PBE predicts that a neutral Li vacancy in LiAlO2 (P41212) (32-atom cell) has a theoretical widest gap near the Fermi level of 4.741 eV and a theoretical gap between filled and empty levels of 0.000 eV. LDA predicts that a neutral vacancy on the Cu sublattice (site 2 of 4) in AuCu2I3 (P3m1) (36-atom cell) has a theoretical widest gap near the Fermi level of 0.565 eV and a theoretical gap between filled and empty levels of 0.000 eV. PBE predicts that In substituting for Ga in Ga2Al2GeO8 (C2/m) (1 in 4) has a theoretical widest gap near the Fermi level of 2.596 eV and a theoretical gap between filled and empty levels of 2.596 eV. r2SCAN gives neutral interstitial Zr in HfZrO4 (P-4m2) (24-atom cell) a theoretical widest gap near the Fermi level of 2.176 eV and a theoretical gap between filled and empty levels of 1.317 eV. r2SCAN predicts that the neutral H interstitial in YIn2AlO6 (R3) (40-atom cell) has a theoretical widest gap near the Fermi level of 3.012 eV and a theoretical gap between filled and empty levels of 0.000 eV. PBE0@PBE gives a neutral vacancy on the O sublattice (next to 1 Ge and 2 Si) in GeSiO4 (P21212) (24-atom cell) a theoretical widest gap near the Fermi level of 4.572 eV and a theoretical gap between filled and empty levels of 4.572 eV. HSE06 predicts that Sn substituting for Zn (site 2 of 3) in CdZn3O4 (Pm) (under -1.5% of biaxial strain in the (001) plane (on the ordered crystal's own axes), 1 in 12) has a theoretical widest gap near the Fermi level of 1.224 eV and a theoretical gap between filled and empty levels of 1.224 eV. Experiment gives CdZn3O4 (alloy, P63mc) a band gap of 2.46 eV (film, near-band-edge luminescence). PBE0@PBE gives tetragonal ZrOS (P4/nmm) a theoretical widest gap near the Fermi level of 2.547 eV and a theoretical gap between filled and empty levels of 2.547 eV. PBEsol gives a neutral vacancy on the Cd sublattice (site 2 of 4) in Cd3HgZnSe5 (Cm) (40-atom cell) (remark: doubtful: it relaxed to a cell whose proportions differ from the given one's by over 8%) a theoretical widest gap near the Fermi level of 0.373 eV and a theoretical gap between filled and empty levels of 0.000 eV. LDA gives a neutral vacancy on the Fe sublattice in a sheet of FePS3 (30-atom cell) a theoretical widest gap near the Fermi level of 0.307 eV and a theoretical gap between filled and empty levels of 0.000 eV. HSEsol predicts that W3MoSe8 (Pmm2) (remark: doubtful: the step to a band edge, which was taken from another method's bands, may not hold here) has a theoretical widest gap near the Fermi level of 1.290 eV and a theoretical gap between filled and empty levels of 1.290 eV. HSE06 gives SnSSe (C2/m) a theoretical widest gap near the Fermi level of 1.395 eV and a theoretical gap between filled and empty levels of 1.395 eV. Measurements on SnSSe (alloy, P-3m1) find a band gap of 1.59 eV (nanostructure, diffuse reflectance). PBE+D3 gives N substituting for S (site 1 of 5) in Mg2Zn3S5 (Cm) (1 in 15) (remark: doubtful: the run may have ended in a false, metastable or unconverged electronic or spin state) a theoretical widest gap near the Fermi level of 2.321 eV. PBEsol predicts that Ti substituting for Y (site 2 of 2) in cubic Y2O3 (Ia-3) (1 in 16) has a theoretical widest gap near the Fermi level of 3.444 eV and a theoretical gap between filled and empty levels of 0.343 eV. As measured, undoped Y2O3 (cubic, Ia-3) has a band gap of 5.6 eV. r2SCAN gives chalcopyrite ZnSnP2 (I-42d) a theoretical widest gap near the Fermi level of 1.294 eV and a theoretical gap between filled and empty levels of 1.294 eV. Experimentally, it has a band gap of 1.45 eV (298 K). PBE predicts that Si substituting for Ga (site 4 of 4) in Ga4AlAs5 (R3m) (1 in 16) has a theoretical widest gap near the Fermi level of 0.243 eV and a theoretical gap between filled and empty levels of 0.000 eV. Experiment gives Al0.2Ga0.8As (alloy, F-43m) a band gap of 1.7 eV (film, host layers of quantum well solar cell).